Q: What does OFR2 give for ZrTi3C4 (Pmmm)?
A: The volume is 10.8 Å³/atom.

Q: What does HSE give for NbPd$_{3}$ (No. 69)?
A: The volume is 15.1 Å³/atom.
When NbPd3 (I4/mmm) is measured, the volume is 15.01 Å³/atom (diffraction).

Q: What does r²SCAN+D3(BJ) give for ordered Mg$_{0.2}$Hg$_{0.8}$S$_{0.8}$Se$_{0.2}$ (No. 160) (-1.6% (0001) biaxial strain)?
A: The volume is 25.2 Å³/atom.

Q: What does MACE-MPA-0 (machine-learned potential) give for TiRhZn (No. 164)?
A: The volume is 14.7 Å³/atom.

Q: What does rVV10 give for SiGe3S6Se2 (P1) (remark: doubtful: it relaxed to a cell whose proportions differ from the given one's by over 8%)?
A: The volume is 26.5 Å³/atom.

Task: estimate the HSE result for ScTiGe (P4/nmm).
Answer: volume 18.5 Å³/atom

Task: estimate the PET-MAD-S 1.6 (machine-learned potential) result for rhombohedral BiAlO3 (R3c).
Answer: volume 11.1 Å³/atom

Q: What does GGA-PBEsol give for ordered Cd$_{0.5}$Hg$_{0.5}$C$_{2}$N$_{2}$Se$_{1.5}$S$_{0.5}$ (No. 1)?
A: The volume is 23.0 Å³/atom.

Task: estimate the r²SCAN result for CsRbAsBr$_{5}$ (No. 44).
Answer: volume 38.7 Å³/atom

Task: estimate the HSE result for Cr2P2O7 (C2/m) (remark: not the ground state).
Answer: volume 11.9 Å³/atom
Experiment gives Cr2P2O7 (C2/c) a volume of 11.83 Å³/atom (140 K, diffraction).

Task: estimate the GGA-PBEsol result for Ca$_{4}$ZnO$_{5}$ (No. 79).
Answer: volume 12.8 Å³/atom

Task: estimate the BEEF-vdW result for HfNbTa$_{2}$Ge$_{2}$ (No. 63) (at 2.5 GPa).
Answer: volume 17.8 Å³/atom

Q: What does PET-OMat-S (machine-learned potential) give for L21 VRu$_{2}$Ga?
A: The volume is 13.6 Å³/atom.

Q: What does GGA-PBEsol give for CsKLi$_{2}$ZrSe$_{4}$ (No. 3)?
A: The volume is 29.6 Å³/atom.

Task: estimate the MEAM (force field) result for rhodium (No. 194) (+1% (0001) biaxial strain).
Answer: volume 13.9 Å³/atom
In experiments on unstrained Rh (Fm-3m), the volume is 13.75 Å³/atom (diffraction).

Q: What does GGA-PBEsol give for Ac$_{2}$SeSBr$_{2}$ (No. 115) (+0.5% (001) biaxial strain)?
A: The volume is 32.1 Å³/atom.

Q: What does HSE give for HfZr$_{2}$Cu (No. 123)?
A: The volume is 20.3 Å³/atom.

Q: What does vdW-DF2 give for WAlO$_{4}$ (No. 65)?
A: The volume is 10.7 Å³/atom.
Experimentally, WAlO4 (C2/m) has a volume of 9.78 Å³/atom (diffraction).

Q: What does mBEEF give for CuInSn (P42/mmc)?
A: The volume is 21.2 Å³/atom.

Task: estimate the GGA-PBEsol result for SrSnSO$_{6}$ (No. 149).
Answer: volume 12.8 Å³/atom

Task: estimate the PET-OMat-S (machine-learned potential) result for AlBNP (No. 26) (+2% (001) biaxial strain).
Answer: volume 12.0 Å³/atom

Q: What does HSE give for Fe$_{3}$GaSb$_{2}$ (No. 191)?
A: The volume is 18.5 Å³/atom.

Q: What does PET-OMat-S (machine-learned potential) give for CsK2Nb3O9 (P3m1)?
A: The volume is 14.4 Å³/atom.

Task: estimate the r²SCAN result for Mg$_{2}$CdHg$_{4}$Se$_{7}$ (No. 160).
Answer: volume 28.5 Å³/atom